{"compound": "Sc₆As₄TeS", "space_group": "#12", "system": "+2% uniaxial strain along [001]", "method": "r2SCAN", "lattice constant a [Å]": 6.704, "lattice constant b [Å]": 11.65, "lattice constant c [Å]": 6.861, "density [g/cm³]": 4.794, "mean distance to the nearest neighbour [Å]": 2.683, "shortest distance from As to its first shell of neighbours [Å]": 2.662}
{"compound": "V2MoO8", "space_group": "Cmm2", "method": "r2SCAN", "lattice constant a [Å]": 3.655, "lattice constant b [Å]": 19.21, "lattice constant c [Å]": 4.072, "density [g/cm³]": 3.784, "mean distance to the nearest neighbour [Å]": 1.729, "measured": "a = 3.62, b = 19.4, c = 4.13 Å (diffraction, on the paper's own axes)"}
{"compound": "TiWSr₂O₆", "space_group": "#12", "system": "-0.8% uniaxial strain along [100]", "method": "PBEsol", "lattice constant a [Å]": 9.646, "lattice constant b [Å]": 5.569, "lattice constant c [Å]": 5.548, "density [g/cm³]": 6.904, "mean distance to the nearest neighbour [Å]": 2.113, "shortest distance from O to its first shell of neighbours [Å]": 1.954}
{"compound": "C₃HClTe₃", "space_group": "#14", "system": "at 2 GPa", "method": "r²SCAN+D3(BJ)", "lattice constant a [Å]": 4.098, "lattice constant b [Å]": 11.13, "lattice constant c [Å]": 14.49, "density [g/cm³]": 4.587, "mean distance to the nearest neighbour [Å]": 1.677, "shortest distance from H to its first shell of neighbours [Å]": 1.082}
{"compound": "Co₅FeMn₆", "space_group": "#71", "method": "PBEsol", "lattice constant a [Å]": 3.963, "lattice constant b [Å]": 5.602, "lattice constant c [Å]": 11.89, "density [g/cm³]": 8.553, "mean distance to the nearest neighbour [Å]": 2.422}
{"compound": "VTiZrN₄", "space_group": "#36", "method": "r2SCAN", "lattice constant a [Å]": 2.949, "lattice constant b [Å]": 9.636, "lattice constant c [Å]": 9.921, "density [g/cm³]": 5.796, "mean distance to the nearest neighbour [Å]": 1.982}
{"compound": "Cr₄ScC₄", "space_group": "#87", "system": "at 2 GPa", "method": "r2SCAN", "lattice constant a [Å]": 7.737, "lattice constant c [Å]": 3.057, "density [g/cm³]": 5.462, "mean distance to the nearest neighbour [Å]": 1.953, "shortest distance from Cr to its first shell of neighbours [Å]": 1.885, "longest distance from Cr to its first shell of neighbours [Å]": 1.946}
{"compound": "In₂PAs", "space_group": "#156", "method": "r2SCAN", "lattice constant a [Å]": 4.238, "lattice constant c [Å]": 13.93, "density [g/cm³]": 5.143, "mean distance to the nearest neighbour [Å]": 2.588}
{"compound": "Li2CoS2O8", "space_group": "P21/c", "method": "PBE+U", "lattice constant a [Å]": 5.020, "lattice constant b [Å]": 8.176, "lattice constant c [Å]": 8.901, "β of the conventional cell [°]": 121.3, "measured": "a = 4.979, b = 8.111, c = 8.783 Å (powder diffraction, on the paper's own axes)"}
{"compound": "RbCsO₂", "space_group": "#15", "method": "HSE06", "lattice constant a [Å]": 7.350, "lattice constant b [Å]": 7.575, "lattice constant c [Å]": 7.090, "density [g/cm³]": 4.228, "mean distance to the nearest neighbour [Å]": 2.179}
{"compound": "monobasic potassium phosphate", "space_group": "#43", "method": "HSE06", "lattice constant a [Å]": 10.60, "lattice constant b [Å]": 10.69, "lattice constant c [Å]": 7.019, "density [g/cm³]": 2.272, "mean distance to the nearest neighbour [Å]": 1.429, "measured": "a = 10.44, b = 10.53, c = 6.9 Å (diffraction, on the paper's own axes); KH2PO4 (tetragonal, I-42d): density = 2.339 g/cm³ (single crystal)"}
{"compound": "C₇H₅NO₅", "space_group": "#2", "system": "+0.8% biaxial strain in the (100) plane", "method": "HSE06+D3", "lattice constant a [Å]": 5.049, "lattice constant b [Å]": 8.866, "lattice constant c [Å]": 9.369, "density [g/cm³]": 1.699, "mean distance to the nearest neighbour [Å]": 1.151, "shortest distance from C to its first shell of neighbours [Å]": 1.078, "measured": "C7H5NO5 (P-1): a = 5.123, b = 8.776, c = 9.268 Å (120 K, X-ray diffraction, on the paper's own axes)"}
{"compound": "SnNiCu₂", "space_group": "#160", "method": "r2SCAN", "lattice constant a [Å]": 4.242, "lattice constant c [Å]": 20.81, "density [g/cm³]": 9.357, "mean distance to the nearest neighbour [Å]": 2.561, "shortest distance from Sn to its first shell of neighbours [Å]": 2.549, "longest distance from Sn to its first shell of neighbours [Å]": 3.069}
{"compound": "TiHfGe", "space_group": "#189", "system": "+2% uniaxial strain along [11-20]", "method": "r2SCAN", "lattice constant a [Å]": 7.070, "lattice constant c [Å]": 3.656, "density [g/cm³]": 9.310, "mean distance to the nearest neighbour [Å]": 2.676, "shortest distance from Ti to its first shell of neighbours [Å]": 2.553, "longest distance from Ti to its first shell of neighbours [Å]": 2.729}
{"compound": "Al₇Pd₂Y₃", "space_group": "#166", "system": "+2% uniaxial strain along [0001]", "method": "r2SCAN", "lattice constant a [Å]": 5.458, "lattice constant c [Å]": 26.48, "density [g/cm³]": 4.873, "mean distance to the nearest neighbour [Å]": 2.758, "shortest distance from Pd to its first shell of neighbours [Å]": 2.587, "longest distance from Pd to its first shell of neighbours [Å]": 2.647}
{"compound": "PtSnZrSe₆", "space_group": "#156", "system": "+1% biaxial strain in the (0001) plane", "method": "HSE06+D3", "lattice constant a [Å]": 3.794, "lattice constant c [Å]": 17.82, "density [g/cm³]": 6.569, "mean distance to the nearest neighbour [Å]": 2.633, "shortest distance from Se to its first shell of neighbours [Å]": 2.516, "longest distance from Se to its first shell of neighbours [Å]": 2.695}
{"compound": "SnSi₉C₂", "space_group": "#156", "method": "r²SCAN+rVV10", "lattice constant a [Å]": 3.784, "lattice constant c [Å]": 18.18, "density [g/cm³]": 2.914, "mean distance to the nearest neighbour [Å]": 2.186}
{"compound": "Hf2TiSiO8", "space_group": "Cmm2", "method": "r2SCAN", "lattice constant a [Å]": 6.481, "lattice constant b [Å]": 6.531, "lattice constant c [Å]": 6.058, "density [g/cm³]": 7.264, "mean distance to the nearest neighbour [Å]": 1.891}
{"compound": "CdIn2SiO6", "space_group": "R3", "system": "+4.5% uniaxial strain along [0001]", "method": "r2SCAN", "lattice constant a [Å]": 5.361, "lattice constant c [Å]": 27.66, "density [g/cm³]": 6.743, "mean distance to the nearest neighbour [Å]": 1.921, "shortest distance from In to its first shell of neighbours [Å]": 2.065, "longest distance from In to its first shell of neighbours [Å]": 2.339}
{"compound": "yttrium ruthenate pyrochlore", "method": "r2SCAN", "lattice constant a [Å]": 10.16, "density [g/cm³]": 6.226, "mean distance to the nearest neighbour [Å]": 2.057, "shortest distance from Y to its first shell of neighbours [Å]": 2.200, "longest distance from Y to its first shell of neighbours [Å]": 2.443, "measured": "a = 10.143 Å (pyrochlore, neutron powder diffraction)"}
{"compound": "Ge₁₀SiC", "space_group": "#8", "method": "r2SCAN", "lattice constant a [Å]": 14.39, "lattice constant b [Å]": 3.856, "lattice constant c [Å]": 9.250, "density [g/cm³]": 5.162, "mean distance to the nearest neighbour [Å]": 2.289, "β of the conventional cell [°]": 106.1}
{"compound": "AlGa₃PSb₃", "space_group": "#160", "system": "+0.5% biaxial strain in the (0001) plane", "method": "r2SCAN", "lattice constant a [Å]": 4.257, "lattice constant c [Å]": 41.31, "density [g/cm³]": 4.859, "mean distance to the nearest neighbour [Å]": 2.551, "shortest distance from Al to its first shell of neighbours [Å]": 2.364, "longest distance from Al to its first shell of neighbours [Å]": 2.636}
{"compound": "GaCuMg₄", "space_group": "#97", "system": "+0.8% biaxial strain in the (110) plane", "method": "r2SCAN", "lattice constant a [Å]": 6.590, "lattice constant c [Å]": 5.250, "density [g/cm³]": 3.357, "mean distance to the nearest neighbour [Å]": 2.735, "shortest distance from Cu to its first shell of neighbours [Å]": 2.625, "longest distance from Cu to its first shell of neighbours [Å]": 2.800}
{"compound": "NiAg2Mn2O6", "space_group": "R3", "system": "at 2 GPa", "method": "HSE06", "lattice constant a [Å]": 4.990, "lattice constant c [Å]": 17.36, "density [g/cm³]": 6.391, "mean distance to the nearest neighbour [Å]": 2.019, "shortest distance from O to its first shell of neighbours [Å]": 1.891, "longest distance from O to its first shell of neighbours [Å]": 2.048}